* CsCl-type PdAl: GGA-PBEsol ν (Hill average) 0.354, speed of sound (longitudinal, polycrystalline) 5.578 km/s, vt (polycrystal) 2.654 km/s, θD from elastic constants 368.0 K
* rocksalt TaC (space group Fm-3m): GGA-PBEsol ν (Hill average) 0.226, speed of sound (longitudinal, polycrystalline) 6.690 km/s, vt (polycrystal) 3.980 km/s, θD from elastic constants 591.0 K [experiment: Poisson's ratio 0.24 (experiment of Brown et al. 1966), Debye temperature 590 K (rock salt, powder, calorimetric, specific heat)]